Relaxed structures from a DFT study of Mo on Al's site in AlAs (F-43m)

They can include metastable forms and reference structures, such as a clean host or a free molecule. Learned potentials proposed many of the starting structures, and made any amorphous part.

A periodic cell (Al26As27Mo, charge +3), relaxed in r2SCAN with forces of up to 0.13 eV/Å left:
54
Lattice="-8.5181 0 8.5181 0 8.5181 8.5181 -8.5181 8.5181 0" pbc="T T T"
Al -2.895 2.902 0.082
Al -5.629 5.637 0.067
Al -5.674 2.858 2.846
Al -2.887 0.073 2.888
Al -0.074 2.896 2.889
Al -8.455 5.634 2.889
Al -2.853 5.675 2.853
Al -5.629 8.453 2.889
As -4.256 4.255 4.262
As -7.102 7.105 4.278
As -9.925 9.928 4.281
Al -5.627 0.075 5.628
Al -8.441 2.901 5.626
Al -0.065 5.635 5.628
Al -2.895 8.448 5.624
Al -2.838 2.852 5.674
Al -11.342 5.697 5.696
Al -5.667 5.674 5.662
Al -8.511 8.514 5.706
Al -5.697 11.349 5.695
As -7.104 4.288 7.105
As -9.934 7.106 7.102
As -4.282 7.104 7.102
As -12.752 9.931 7.107
As -7.099 9.94 7.101
As -9.926 12.762 7.108
Al -5.627 2.896 8.44
Al -2.889 5.633 8.45
Al -8.517 5.707 8.518
Al -11.33 8.515 8.524
Al -5.705 8.515 8.514
Al -8.516 11.332 8.52
Mo -8.506 16.974 8.531
As -9.93 4.288 9.933
As -12.756 7.106 9.936
As -7.103 7.107 9.935
As -15.669 9.918 9.877
As -9.936 9.941 9.937
As -4.283 9.93 9.931
As -7.106 12.763 9.931
As -9.957 15.623 9.944
As -12.783 12.777 9.956
Al -5.695 5.696 11.34
Al -8.523 8.517 11.332
Al -11.343 11.348 11.34
As -9.934 7.106 12.756
As -7.106 9.932 12.755
As -12.778 9.979 12.778
As -15.596 12.778 12.771
As -9.963 12.776 12.783
As -12.776 15.6 12.776
As -12.773 12.777 15.594
As -15.604 15.626 15.602
As -9.866 9.893 15.697

A periodic cell (Al26As27Mo, charge -1), relaxed in r2SCAN with forces of up to 0.16 eV/Å left:
54
Lattice="-8.5181 0 8.5181 0 8.5181 8.5181 -8.5181 8.5181 0" pbc="T T T"
As -4.256 4.26 4.259
As -7.094 7.098 4.256
As -9.938 9.942 4.254
Al -5.679 5.681 5.683
Al -8.518 8.518 5.669
Al -11.357 11.348 5.678
Al -8.51 14.192 5.687
As -7.096 4.262 7.095
As -9.936 7.101 7.098
As -4.254 7.101 7.094
As -12.779 9.941 7.096
As -7.095 9.938 7.097
As -9.941 12.77 7.094
Mo -8.517 0.007 8.516
Al -8.518 5.671 8.519
Al -11.365 8.516 8.518
Al -5.667 8.518 8.519
Al -14.193 11.356 8.527
Al -8.518 11.357 8.519
Al -11.35 14.191 8.525
Al -5.683 14.193 8.513
As -9.941 4.262 9.941
As -12.777 7.1 9.943
As -7.099 7.104 9.937
As -9.939 9.936 9.941
As -4.252 9.942 9.94
As -15.608 9.952 9.95
As -12.777 12.783 9.939
As -7.092 12.768 9.944
As -9.922 15.611 9.925
Al -11.351 5.682 11.357
Al -14.194 8.533 11.359
Al -8.517 8.517 11.369
Al -5.675 11.346 11.361
Al -17.025 11.361 11.364
Al -11.36 11.361 11.358
Al -14.195 14.198 11.36
Al -8.525 14.191 11.352
Al -11.346 17.016 11.35
As -9.942 7.102 12.784
As -7.096 9.941 12.784
As -12.78 9.951 12.774
As -15.613 12.785 12.781
As -9.941 12.784 12.773
As -12.777 15.624 12.777
Al -11.362 8.537 14.193
Al -14.195 11.362 14.195
Al -8.529 11.359 14.192
Al -11.36 14.197 14.194
Al -14.204 17.016 14.209
As -9.953 9.956 15.602
As -12.781 12.785 15.615
As -15.629 15.61 15.632
Al -11.362 11.361 17.026

A periodic cell (Al26As27Mo, charge -1, atomic moments summing to 1.6 μB), relaxed in r2SCAN with forces of up to 0.13 eV/Å left:
54
Lattice="-8.5181 0 8.5181 0 8.5181 8.5181 -8.5181 8.5181 0" pbc="T T T"
Al -5.643 8.503 2.88
Al -8.501 11.351 2.858
As -4.258 4.254 4.26
As -7.091 7.086 4.267
As -9.936 9.936 4.259
Al -2.872 8.502 5.644
Al -5.686 5.659 5.693
Al -8.509 8.516 5.675
Al -11.359 11.342 5.678
Al -8.509 14.207 5.7
As -7.108 4.235 7.104
As -9.935 7.103 7.1
As -4.259 7.086 7.096
As -12.782 9.935 7.098
As -7.093 9.942 7.1
As -9.941 12.77 7.092
Mo -8.53 0.169 8.505
Al -8.519 5.668 8.518
Al -11.365 8.514 8.523
Al -5.669 8.514 8.516
Al -14.183 11.349 8.536
Al -8.515 11.364 8.521
Al -2.862 11.356 8.5
Al -11.331 14.204 8.528
Al -5.699 14.206 8.513
As -9.931 4.236 9.932
As -12.775 7.088 9.945
As -7.1 7.101 9.936
As -9.939 9.941 9.939
As -4.252 9.934 9.94
As -12.769 12.79 9.943
As -7.089 12.771 9.949
As -9.88 15.635 9.889
As -15.528 9.936 10.034
Al -11.347 5.66 11.347
Al -8.523 14.208 11.339
Al -11.328 17.003 11.338
Al -8.522 8.514 11.363
Al -5.674 11.339 11.362
Al -11.359 11.359 11.364
Al -14.192 14.199 11.362
As -9.941 7.086 12.773
As -12.775 9.947 12.779
As -7.099 9.934 12.781
As -15.61 12.792 12.786
As -9.944 12.8 12.765
As -12.776 15.629 12.777
Al -14.189 11.36 14.195
Al -8.537 11.358 14.169
Al -11.361 14.2 14.194
Al -14.221 17.002 14.22
As -10.045 9.971 15.501
As -12.786 12.797 15.612
As -15.666 15.634 15.672

A periodic cell (Al26As27Mo, charge -3), relaxed in r2SCAN with forces of up to 0.21 eV/Å left:
54
Lattice="-8.5181 0 8.5181 0 8.5181 8.5181 -8.5181 8.5181 0" pbc="T T T"
Al -2.856 2.834 0.041
As -7.1 7.086 4.237
As -4.263 4.247 4.256
As -9.942 9.928 4.257
Al -8.472 2.843 5.655
Al -5.691 5.666 5.684
Al -2.835 8.402 5.679
Al -8.512 8.499 5.665
Al -11.359 11.335 5.682
As -7.078 4.245 7.107
As -4.267 7.043 7.115
As -9.93 7.078 7.108
As -12.786 9.927 7.096
As -7.086 9.92 7.104
As -9.945 12.763 7.091
Al -8.507 5.648 8.531
Al -11.374 8.501 8.524
Al -5.659 8.493 8.526
Al -8.514 11.357 8.522
Al -14.221 11.299 8.577
Al -11.309 14.2 8.573
As -9.835 15.704 9.808
As -12.804 7.088 9.934
As -15.709 9.845 9.852
As -9.933 9.921 9.949
As -7.094 12.776 9.945
As -9.933 4.243 9.959
As -7.078 7.072 9.957
As -4.249 9.914 9.961
As -12.763 12.747 9.953
Al -11.358 5.668 11.342
Al -14.253 8.565 11.306
Al -16.981 11.299 11.339
Al -8.567 14.245 11.29
Al -11.298 16.957 11.323
Al -8.51 8.493 11.374
Al -11.356 11.334 11.404
Al -5.682 11.324 11.355
Al -14.167 14.154 11.386
As -9.922 7.043 12.763
As -12.788 9.88 12.764
As -7.077 9.914 12.785
As -15.598 12.746 12.79
As -9.911 12.803 12.752
As -12.767 15.612 12.791
Al -14.15 11.333 14.198
Al -16.982 14.198 14.239
Al -11.357 14.155 14.201
Al -14.24 16.955 14.258
As -10.216 10.16 15.325
As -12.802 12.798 15.648
As -15.762 15.706 15.719
Mo -8.788 8.792 16.777
Al -14.271 14.246 16.985

A periodic cell (Al26As27Mo, charge -3, atomic moments summing to 1.2 μB), relaxed in r2SCAN with forces of up to 0.13 eV/Å left:
54
Lattice="-8.5181 0 8.5181 0 8.5181 8.5181 -8.5181 8.5181 0" pbc="T T T"
As -7.101 7.086 4.249
As -9.936 9.943 4.249
As -4.256 4.26 4.263
Al -8.526 2.869 5.676
Al -5.666 5.695 5.698
Al -8.513 8.515 5.665
Al -11.367 11.326 5.683
Al -8.495 14.178 5.71
As -7.081 4.274 7.103
As -9.937 7.106 7.104
As -4.22 7.095 7.112
As -12.813 9.937 7.102
As -7.081 9.934 7.097
As -9.948 12.752 7.088
Al -11.334 2.864 8.504
Al -8.506 5.683 8.528
Al -11.385 8.513 8.523
Al -5.637 8.523 8.524
Al -8.52 11.348 8.521
Al -5.726 14.19 8.489
Al -14.22 11.343 8.573
Al -11.301 14.19 8.559
As -12.809 7.094 9.938
As -7.079 7.118 9.946
As -15.642 9.928 9.938
As -9.948 9.932 9.949
As -4.211 9.944 9.944
As -12.775 12.786 9.944
As -9.839 15.613 9.88
As -9.925 4.276 9.956
As -7.088 12.75 9.951
Al -14.243 8.549 11.336
Al -8.546 14.182 11.33
Al -11.287 16.97 11.316
Al -11.35 5.694 11.354
Al -8.514 8.519 11.382
Al -16.993 11.343 11.354
Al -5.662 11.319 11.36
Al -11.374 11.355 11.379
Al -14.174 14.193 11.372
As -9.928 7.09 12.794
As -12.792 9.917 12.768
As -7.091 9.945 12.802
As -15.601 12.788 12.774
As -9.944 12.792 12.768
As -12.767 15.643 12.782
Al -11.331 8.529 14.206
Al -14.176 11.359 14.184
Al -11.36 14.184 14.196
Al -14.25 16.966 14.248
As -10.027 10.057 15.504
As -12.783 12.795 15.623
As -15.7 15.6 15.679
Mo -8.604 8.623 16.949

A periodic cell (Al26As27Mo, charge -2, atomic moments summing to 0.5 μB), relaxed in r2SCAN with forces of up to 0.13 eV/Å left:
54
Lattice="-8.5181 0 8.5181 0 8.5181 8.5181 -8.5181 8.5181 0" pbc="T T T"
As -4.251 4.254 4.256
As -7.085 7.089 4.26
As -9.935 9.936 4.252
Al -5.679 5.667 5.691
Al -8.508 8.514 5.666
Al -11.354 11.339 5.68
As -7.093 4.237 7.098
As -9.932 7.101 7.101
As -4.246 7.087 7.094
As -12.785 9.933 7.094
As -7.09 9.941 7.097
As -9.939 12.775 7.086
Mo -8.548 0.107 8.483
Al -8.513 5.658 8.516
Al -11.368 8.514 8.523
Al -5.657 8.514 8.512
Al -8.511 11.371 8.518
Al -11.32 14.21 8.547
Al -14.191 11.335 8.555
As -9.929 4.234 9.936
As -12.779 7.091 9.943
As -7.094 7.101 9.932
As -9.935 9.942 9.938
As -4.237 9.931 9.939
As -12.768 12.787 9.936
As -7.081 12.775 9.949
As -9.861 15.633 9.89
As -15.579 9.912 9.973
Al -11.34 5.668 11.343
Al -8.531 14.209 11.34
Al -11.313 16.983 11.329
Al -14.192 8.525 11.363
Al -8.518 8.514 11.367
Al -16.992 11.333 11.362
Al -5.668 11.334 11.356
Al -11.362 11.361 11.368
Al -14.186 14.193 11.361
As -9.934 7.086 12.777
As -12.775 9.935 12.773
As -7.09 9.933 12.782
As -15.607 12.784 12.779
As -9.939 12.795 12.767
As -12.771 15.629 12.773
Al -11.361 8.515 14.18
Al -14.179 11.36 14.188
Al -8.539 11.355 14.174
Al -17 14.208 14.219
Al -11.359 14.193 14.19
Al -14.221 16.984 14.224
As -10.009 9.972 15.523
As -12.78 12.794 15.614
As -15.665 15.637 15.673
Al -11.364 11.35 17.003
Al -14.218 14.212 17.013

A periodic cell (Al26As27Mo, charge -2, atomic moments summing to 2.4 μB), relaxed in r2SCAN:
54
Lattice="-8.5181 0 8.5181 0 8.5181 8.5181 -8.5181 8.5181 0" pbc="T T T"
As -7.101 7.084 4.243
As -9.931 9.941 4.234
As -4.258 4.254 4.26
Al -5.678 5.684 5.685
Al -8.514 8.517 5.659
Al -11.37 11.314 5.67
Al -8.505 14.17 5.708
As -7.099 4.273 7.099
As -9.942 7.114 7.096
As -4.232 7.086 7.102
As -12.811 9.938 7.104
As -7.085 9.932 7.091
As -9.949 12.735 7.085
Mo -8.523 0.142 8.514
Al -11.351 2.858 8.494
Al -8.517 5.689 8.519
Al -11.383 8.517 8.521
Al -5.649 8.518 8.517
Al -8.516 11.343 8.52
Al -14.203 11.374 8.544
Al -11.319 14.171 8.534
Al -5.717 14.173 8.502
As -9.936 4.273 9.937
As -12.802 7.086 9.934
As -7.091 7.116 9.941
As -9.948 9.931 9.947
As -4.224 9.939 9.936
As -12.775 12.796 9.947
As -9.866 15.569 9.874
As -15.539 10.019 10.028
As -7.086 12.737 9.953
Al -8.531 14.172 11.327
Al -11.295 16.976 11.306
Al -11.356 5.685 11.352
Al -14.203 8.53 11.358
Al -8.519 8.517 11.38
Al -5.664 11.315 11.369
Al -17.013 11.378 11.358
Al -11.369 11.36 11.372
Al -14.186 14.203 11.367
As -9.934 7.085 12.795
As -12.777 9.926 12.777
As -7.102 9.941 12.805
As -15.603 12.798 12.78
As -9.948 12.799 12.773
As -12.776 15.649 12.778
Al -11.349 8.532 14.198
Al -14.181 11.361 14.185
Al -8.541 11.379 14.195
Al -11.366 14.2 14.189
Al -14.258 16.975 14.252
As -10.022 10.03 15.522
As -12.78 12.798 15.609
As -15.69 15.568 15.681

A periodic cell (Al26As27Mo, atomic moments summing to 0.9 μB), relaxed in r2SCAN with forces of up to 0.18 eV/Å left:
54
Lattice="-8.5181 0 8.5181 0 8.5181 8.5181 -8.5181 8.5181 0" pbc="T T T"
Al -2.844 2.852 0.008
Al -5.658 5.659 0.009
Al -2.848 0.015 2.85
Al -5.679 2.843 2.844
Al -0.015 2.856 2.848
Al -8.505 5.673 2.844
As -4.259 4.269 4.257
As -7.098 7.109 4.257
As -9.938 9.949 4.261
Al -5.671 0.013 5.664
Al -2.845 2.841 5.675
Al -8.511 2.857 5.662
Al -11.353 5.687 5.679
Al -5.683 5.684 5.674
Al -0.02 5.674 5.67
Al -8.517 8.526 5.676
Al -5.681 11.362 5.68
As -7.106 4.275 7.092
As -9.937 7.111 7.096
As -4.269 7.107 7.089
As -12.779 9.948 7.096
As -7.098 9.945 7.099
As -9.942 12.775 7.093
Al -5.68 2.854 8.504
Al -8.521 5.688 8.517
Al -2.861 5.662 8.499
Al -11.362 8.524 8.514
Al -5.677 8.525 8.519
Al -8.518 11.361 8.516
Mo -8.518 17.014 8.513
As -9.94 4.275 9.939
As -12.777 7.109 9.94
As -7.103 7.111 9.935
As -9.941 9.945 9.933
As -15.616 9.954 9.946
As -4.263 9.951 9.94
As -12.789 12.782 9.938
As -7.096 12.776 9.938
As -9.966 15.6 9.94
Al -11.361 11.363 11.348
Al -11.359 5.688 11.356
Al -5.688 5.686 11.352
Al -14.188 8.526 11.367
Al -8.522 8.525 11.355
As -9.944 7.111 12.774
As -7.102 9.946 12.772
As -12.78 9.961 12.773
As -15.615 12.785 12.779
As -9.948 12.787 12.768
As -12.779 15.616 12.773
Al -11.374 8.527 14.182
As -9.947 9.956 15.6
As -12.769 12.779 15.606
As -15.592 15.595 15.608

A periodic cell (Al26As27Mo, atomic moments summing to 2.4 μB), relaxed in r2SCAN with forces of up to 0.15 eV/Å left:
54
Lattice="-8.5181 0 8.5181 0 8.5181 8.5181 -8.5181 8.5181 0" pbc="T T T"
Al -5.68 2.847 2.837
Al -2.827 5.659 2.831
Al -2.85 0.024 2.852
Al -8.505 5.681 2.862
Al -5.632 8.496 2.888
Al -8.51 11.349 2.853
As -4.258 4.262 4.26
As -7.09 7.097 4.279
As -9.935 9.943 4.272
Al -2.882 8.502 5.633
Al -5.668 0.024 5.665
Al -2.836 2.848 5.683
Al -11.351 5.678 5.686
Al -5.688 5.659 5.691
Al -8.512 8.518 5.688
Al -5.675 11.357 5.682
As -7.108 4.236 7.103
As -9.934 7.101 7.104
As -4.274 7.1 7.09
As -12.767 9.942 7.1
As -7.101 9.951 7.104
As -9.938 12.795 7.097
Mo -8.523 0.052 8.515
Al -14.175 5.681 8.534
Al -8.518 5.667 8.518
Al -2.856 5.685 8.506
Al -11.351 8.519 8.523
Al -5.684 8.519 8.514
Al -14.189 11.348 8.523
Al -8.516 11.375 8.52
Al -2.851 11.351 8.507
As -9.93 4.236 9.931
As -12.758 7.098 9.948
As -7.103 7.101 9.932
As -4.268 9.944 9.935
As -9.934 9.951 9.933
As -12.779 12.779 9.942
As -7.095 12.794 9.942
As -15.536 9.915 10.022
As -9.951 15.602 9.965
Al -8.522 8.519 11.35
Al -5.685 5.68 11.351
Al -11.357 11.357 11.358
As -9.944 7.099 12.761
As -7.102 9.944 12.765
As -12.777 9.957 12.777
As -15.608 12.78 12.778
As -9.945 12.783 12.776
As -12.777 15.613 12.778
Al -8.526 5.685 14.18
Al -8.531 11.353 14.178
As -10.026 9.939 15.522
As -12.776 12.782 15.613
As -15.59 15.603 15.604

A periodic cell (Al26As27Mo, charge +2, atomic moments summing to 0.9 μB), relaxed in r2SCAN with forces of up to 0.15 eV/Å left:
54
Lattice="-8.5181 0 8.5181 0 8.5181 8.5181 -8.5181 8.5181 0" pbc="T T T"
Al -2.854 2.877 0.069
Al -5.623 5.632 0.057
Al -5.68 2.853 2.849
Al -2.875 0.06 2.882
Al -0.05 2.874 2.881
Al -8.476 5.651 2.874
Al -2.845 5.68 2.852
Al -5.652 8.481 2.879
As -4.257 4.261 4.26
As -7.106 7.106 4.274
As -9.928 9.936 4.28
Al -5.646 0.059 5.639
Al -8.468 2.875 5.636
Al -0.044 5.65 5.642
Al -2.862 8.478 5.638
Al -2.836 2.85 5.671
Al -11.347 5.689 5.696
Al -5.673 5.679 5.664
Al -8.514 8.518 5.703
Al -5.679 11.35 5.697
As -7.111 4.285 7.09
As -9.938 7.105 7.103
As -4.274 7.11 7.09
As -12.763 9.94 7.098
As -7.096 9.942 7.103
As -9.929 12.768 7.101
Al -5.661 2.878 8.451
Al -2.892 5.635 8.458
Al -8.518 5.699 8.518
Al -11.347 8.519 8.52
Al -5.689 8.52 8.517
Al -8.517 11.343 8.519
Mo -8.509 16.973 8.526
As -9.925 4.287 9.948
As -12.763 7.109 9.945
As -7.097 7.106 9.932
As -15.626 9.938 9.895
As -9.94 9.942 9.932
As -4.274 9.94 9.94
As -12.794 12.77 9.942
As -7.105 12.769 9.936
As -9.999 15.604 9.933
Al -5.69 5.69 11.341
Al -8.521 8.518 11.333
Al -11.356 11.35 11.338
As -9.929 7.106 12.76
As -7.108 9.936 12.756
As -12.774 9.966 12.778
As -15.592 12.775 12.778
As -9.964 12.775 12.776
As -12.778 15.603 12.778
As -12.757 12.766 15.611
As -15.562 15.598 15.619
As -9.92 9.921 15.676

A periodic cell (Al63As64Mo, charge +1, atomic moments summing to 1.7 μB), relaxed in r2SCAN:
128
Lattice="-11.3574 0 11.3574 0 11.3574 11.3574 -11.3574 11.3574 0" pbc="T T T"
Al -2.857 2.857 0.03
Al -5.677 5.674 0.013
Al -8.491 8.491 0.028
Al -5.684 2.844 2.846
Al -8.512 5.673 2.846
Al -2.845 5.685 2.845
Al -5.673 8.513 2.845
Al -2.864 0.03 2.863
Al -0.029 2.858 2.857
Al -11.331 8.491 2.866
Al -8.498 11.333 2.859
As -4.26 4.262 4.259
As -7.098 7.1 4.26
As -9.938 9.939 4.269
As -12.776 12.777 4.27
Al -5.679 0.01 5.679
Al -8.512 2.844 5.674
Al -2.846 2.844 5.683
Al -11.347 5.674 5.68
Al -5.679 5.68 5.679
Al -0.012 5.675 5.678
Al -14.195 8.516 5.687
Al -8.514 8.513 5.684
Al -2.844 8.513 5.673
Al -5.679 11.347 5.679
Al -11.357 11.356 5.692
Al -8.519 14.192 5.681
As -7.098 4.262 7.097
As -9.939 7.101 7.1
As -4.26 7.1 7.097
As -12.779 9.937 7.101
As -7.102 9.938 7.101
As -15.615 12.778 7.099
As -9.937 12.779 7.101
As -12.78 15.614 7.1
Al -8.494 0.03 8.493
Al -5.674 2.844 8.511
Al -11.33 2.856 8.502
Al -14.194 5.679 8.522
Al -8.513 5.685 8.512
Al -2.846 5.674 8.511
Al -17.028 8.516 8.521
Al -11.356 8.52 8.521
Al -5.685 8.513 8.512
Al -0.028 8.492 8.491
Al -2.858 11.333 8.499
Al -14.195 11.359 8.52
Al -8.521 11.356 8.52
Al -11.36 14.194 8.519
Al -5.681 14.192 8.52
Al -8.518 17.026 8.519
As -9.939 4.272 9.937
As -12.779 7.102 9.936
As -7.102 7.102 9.938
As -15.613 9.937 9.936
As -9.939 9.94 9.938
As -4.271 9.94 9.937
As -18.443 12.777 9.938
As -12.777 12.778 9.938
As -7.102 12.779 9.936
As -15.614 15.614 9.934
As -9.937 15.613 9.936
As -12.777 18.444 9.937
Al -8.5 2.858 11.326
Al -5.68 5.675 11.344
Al -2.867 8.492 11.328
Al -11.358 5.692 11.357
Al -14.194 8.52 11.359
Al -8.521 8.52 11.356
Al -17.022 11.356 11.358
Al -11.358 11.358 11.357
Al -5.693 11.357 11.357
Al -14.195 14.194 11.355
Al -8.52 14.194 11.36
Al -11.358 17.02 11.357
Mo -11.355 22.69 11.36
As -12.777 4.272 12.777
As -15.614 7.101 12.777
As -9.937 7.102 12.778
As -18.445 9.939 12.777
As -12.776 9.94 12.776
As -7.102 9.938 12.778
As -21.292 12.783 12.778
As -15.614 12.779 12.778
As -9.938 12.777 12.777
As -4.272 12.777 12.777
As -18.456 15.616 12.779
As -12.779 15.613 12.778
As -7.101 15.614 12.78
As -15.622 18.45 12.782
As -9.939 18.444 12.777
As -12.797 21.278 12.794
Al -8.521 5.68 14.193
Al -11.359 8.52 14.194
Al -5.687 8.517 14.194
Al -14.194 11.356 14.194
Al -8.521 11.359 14.195
Al -17.033 14.192 14.195
Al -11.355 14.194 14.195
Al -14.197 17.026 14.196
As -12.776 7.101 15.614
As -15.614 9.938 15.613
As -9.937 9.938 15.613
As -18.454 12.779 15.618
As -12.779 12.779 15.614
As -7.101 12.777 15.615
As -21.293 15.616 15.617
As -15.619 15.614 15.619
As -9.936 15.614 15.614
As -12.783 18.449 15.622
As -18.457 18.452 15.615
As -15.62 21.287 15.62
Al -8.521 8.517 17.028
Al -11.358 11.356 17.022
Al -14.195 14.192 17.034
Al -17.036 17.034 17.036
As -12.778 9.939 18.445
As -9.939 12.777 18.444
As -15.618 12.778 18.455
As -18.453 15.614 18.454
As -12.779 15.615 18.456
As -21.29 18.45 18.451
As -15.616 18.451 18.457
As -18.452 21.288 18.452
As -12.777 12.779 21.297
As -15.616 15.615 21.294
As -18.451 18.449 21.29
As -21.277 21.278 21.277

A periodic cell (Al63As64Mo, charge -1), relaxed in r2SCAN:
128
Lattice="-11.3574 0 11.3574 0 11.3574 11.3574 -11.3574 11.3574 0" pbc="T T T"
As -4.258 4.258 4.259
As -7.099 7.099 4.259
As -9.938 9.935 4.256
As -12.781 12.777 4.256
Al -5.678 5.677 5.679
Al -8.523 8.522 5.676
Al -11.359 11.356 5.667
Al -14.192 14.19 5.675
As -7.099 4.258 7.1
As -9.937 7.097 7.097
As -4.258 7.099 7.1
As -12.776 9.939 7.096
As -7.096 9.938 7.097
As -15.618 12.778 7.097
As -9.939 12.775 7.095
As -12.778 15.616 7.096
Al -8.522 5.673 8.523
Al -11.359 8.515 8.515
Al -5.674 8.522 8.524
Al -14.2 11.355 8.515
Al -8.515 11.358 8.516
Al -17.041 14.19 8.522
Al -11.356 14.197 8.516
Al -14.193 17.035 8.522
As -9.936 4.256 9.937
As -12.776 7.097 9.939
As -7.097 7.097 9.936
As -15.619 9.939 9.938
As -9.936 9.937 9.937
As -4.255 9.935 9.939
As -18.459 12.777 9.934
As -12.778 12.776 9.937
As -7.095 12.775 9.94
As -15.619 15.616 9.937
As -9.938 15.617 9.939
As -12.78 18.453 9.935
Mo -11.36 0.021 11.356
Al -11.357 5.667 11.358
Al -14.2 8.515 11.357
Al -8.514 8.515 11.359
Al -17.048 11.356 11.356
Al -11.357 11.356 11.358
Al -5.666 11.356 11.36
Al -19.874 14.191 11.369
Al -14.199 14.197 11.359
Al -8.515 14.197 11.357
Al -17.035 17.036 11.362
Al -11.357 17.043 11.358
Al -14.188 19.874 11.371
As -12.778 4.256 12.779
As -15.618 7.097 12.779
As -9.939 7.097 12.776
As -18.459 9.935 12.778
As -12.778 9.937 12.779
As -7.096 9.939 12.777
As -21.29 12.778 12.784
As -15.62 12.775 12.776
As -9.936 12.777 12.779
As -4.254 12.776 12.782
As -18.451 15.624 12.776
As -12.777 15.617 12.777
As -7.095 15.616 12.779
As -15.621 18.452 12.778
As -9.935 18.453 12.78
As -12.76 21.299 12.764
Al -14.192 5.673 14.193
Al -17.039 8.522 14.193
Al -11.355 8.515 14.201
Al -19.875 11.366 14.197
Al -14.199 11.358 14.2
Al -8.514 11.355 14.201
Al -22.704 14.192 14.199
Al -17.039 14.198 14.197
Al -11.358 14.197 14.2
Al -5.673 14.189 14.194
Al -19.874 17.034 14.199
Al -14.198 17.038 14.198
Al -8.521 17.035 14.194
Al -17.034 19.873 14.199
Al -11.37 19.873 14.191
Al -14.187 22.694 14.19
As -12.778 7.097 15.619
As -15.618 9.938 15.619
As -9.938 9.939 15.62
As -18.452 12.78 15.62
As -12.775 12.775 15.62
As -7.095 12.779 15.62
As -21.296 15.624 15.622
As -15.617 15.616 15.617
As -9.936 15.616 15.62
As -18.456 18.457 15.617
As -12.778 18.452 15.621
As -15.621 21.296 15.621
Al -14.192 8.522 17.041
Al -17.037 11.364 17.036
Al -11.356 11.356 17.049
Al -19.876 14.198 17.033
Al -14.197 14.197 17.039
Al -8.522 14.189 17.042
Al -22.71 17.037 17.038
Al -17.036 17.036 17.036
Al -11.362 17.036 17.035
Al -19.873 19.873 17.039
Al -14.198 19.874 17.033
Al -17.036 22.708 17.037
As -12.777 9.935 18.46
As -15.621 12.779 18.452
As -9.933 12.776 18.46
As -18.456 15.616 18.456
As -12.776 15.624 18.451
As -21.294 18.452 18.452
As -15.616 18.457 18.456
As -18.451 21.297 18.452
Al -14.198 11.366 19.875
Al -17.033 14.198 19.876
Al -11.367 14.194 19.874
Al -19.874 17.038 19.875
Al -14.198 17.034 19.874
Al -22.701 19.873 19.884
Al -17.039 19.874 19.874
Al -19.883 22.694 19.885
As -12.787 12.784 21.285
As -15.622 15.624 21.297
As -18.452 18.453 21.295
As -21.31 21.299 21.312
Al -14.198 14.194 22.705
Al -17.038 17.037 22.711
Al -19.882 19.874 22.703
